Calculated properties

When Ti4Ni2O (Fd-3m) is measured, the volume is 12.98 Å³/atom (diffraction). LAK predicts that Ti<sub>4</sub>Ni<sub>2</sub>O [Fd-3m] has a volume of 13.3 Å³/atom. optB86b-vdW gives LaPdBi [F-43m] a volume of 27.3 Å³/atom. In the lab, ReCl3 (R-3m) shows a formation enthalpy of -263.8 kJ/mol (298 K). r2SCAN, corrected for spin-orbit coupling gives ReCl<sub>3</sub> [R-3m] an energy of formation of -0.87 eV/atom. In the lab, BaSnO3 (Pm-3m) shows a shear modulus of 99.9 GPa (polycrystal, 95% dense, ultrasonic pulse-echo), a Young's modulus of 244 GPa (cubic, ceramic, 298 K, about 95% dense) and a Poisson's ratio of 0.221 (polycrystal, 95% dense, ultrasonic pulse-echo). HSE06+D3 predicts that perovskite BaSnO<sub>3</sub> has an isotropic shear modulus of 109 GPa, an isotropic Young's modulus of 270 GPa, an isotropic Poisson's ratio of 0.236, an elastic constant C11 of 318 GPa, an elastic constant C12 of 96.3 GPa and an elastic constant C13 of 96.3 GPa.